First-principles data

- BP (boron phosphide) (F-43m, No. 216), keeping the BAs lattice: GW (G0W0 from PBE) calculated smallest direct gap 4.128 eV [measured: BP (F-43m): smallest direct gap 4.25 eV (film, photo- and electroreflectance)]
- Al3Co14Pr2 (R-3m, No. 166): PBE lattice constant a 8.439 Å, lattice constant c 12.40 Å
- TiHfF8 (P2, No. 3): PBE+D3(BJ) volume 14.7 Å³ per atom
- Co3Mo3Ge2Si (P-6, No. 174): LDA density of states within about 0.2 eV of the Fermi level 1.281 states/eV per atom
- corundum-type In2O3 (R-3c): PBE density 7.008 g/cm³, mean distance to the nearest neighbour 2.151 Å, lattice constant a 5.564 Å, lattice constant c 14.72 Å, mean distance from the In site to its 6 nearest neighbours 2.217 Å [measured: density 7.311 g/cm³ (hexagonal), a = 5.487, c = 14.51 Å (α, corundum)]
- Ni4SiGe3 (P21/m, No. 11), (010) biaxial strain, ε = +1.6%: LDA volume 12.6 Å³ per atom
- hcp Rh (P63/mmc): PBE (remark: without LO-TO splitting) highest zone-center phonon frequency 236 cm⁻¹
- Hf2Si2PCl (P4mm, No. 99): PBE bulk modulus 116 GPa
- PtCoSi (F-43m): LDA density of states within about 0.2 eV of the Fermi level 0.527 states/eV per atom, mean Fermi velocity 5.446 10⁵ m/s
- Y3Si6N11 (P4bm), -1.5% biaxial strain in the (110) plane: HSE06@PBE calculated band gap 4.41 eV
- BaHg2Si2Se7 (Pc), +1% biaxial strain in the (001) plane: PBEsol volume 29.1 Å³ per atom
- silicon-III: LDA volume 17.9 Å³ per atom [measured: volume 18.26 Å³/atom (diffraction)]
- BeSe (beryllium selenide) (P63/mmc, No. 194): HSE06 calculated smallest direct gap 3.296 eV [measured: BeSe (zincblende, F-43m): smallest direct gap 5.5 eV (direct gap at zone centre)]
- SnCuSc2N4 (P-6m2, No. 187): LDA density of states within about 0.2 eV of the Fermi level 0.410 states/eV per atom
- rutile VO2 (P42/mnm): WC net magnetic moment 0.33 μB per atom
- Pd2BaPGe (P4mm, No. 99): SCAN volume 20.3 Å³ per atom